r2SCAN run on SrO [No. 194], starting prototype: wurtzite finished: bulk modulus = 75 GPa [measured: SrO (Fm-3m): bulk modulus 88 GPa (ultrasonic pulse-echo)]
LDA run on CdMnP [No. 129] finished: calculated band gap = 0.0 eV
optB88-vdW run on Sc2Ni2Sn [No. 71] finished: calculated band gap = 0.0 eV
RPA@r2SCAN run on Ti2Pt2GeSi [R3m] finished: energy of formation = -0.9 eV per atom
PBEsol run on L21 TiCu2Al finished: density of states within about 0.2 eV of the Fermi level = 0.422 states/eV per atom, mean Fermi velocity = 4.985 10⁵ m/s, Drude plasma energy (mean over directions) = 4.745 eV, resistivity times mean free path, ρλ (mean over directions) = 11.34 10⁻¹⁶ Ω m²
PBEsol run on chalcopyrite MgSiAs2 [No. 122] (remark: without LO-TO splitting) finished: top optical phonon = 389 cm⁻¹
HSE06 run on Tl2PbBr2I2 [C2/m] finished: density = 5.998 g/cm³, mean distance to the nearest neighbour = 3.196 Å, lattice constant a = 17.04 Å, lattice constant b = 4.489 Å, lattice constant c = 8.095 Å, β of the conventional cell = 112.9 °
MACE-MPA-0 (machine-learned potential) run on CaSn2 [Cmcm] finished: lowest optical phonon at the zone centre (negative if imaginary) = 26.24 cm⁻¹
SevenNet-0 (machine-learned potential) run on Al2GaB2P5 [Cm] finished: shear modulus (Hill average) = 37.28 GPa, Young's modulus (Hill average) = 98.76 GPa, highest zone-centre vibration of the computed cell = 591.8 cm⁻¹, energy of mixing from Al3B2P5 and Ga3B2P5 in the Imm2 structure = -2.319 meV/atom, Poisson's ratio (Hill average) = 0.325, Vickers hardness (empirical estimate) = 5.629 GPa
HSE06 run on SnGeO4 [No. 47], +4.5% uniaxial strain parallel to [100] finished: longest distance from Sn to its first shell of neighbours = 2.070 Å, mean transverse strain = -1.566 %
HSE06 run on YGaN2 [No. 115] finished: calculated smallest direct gap = 2.913 eV
HSE06 run on Ba4MgS5 [R-3m] finished: bulk modulus = 48 GPa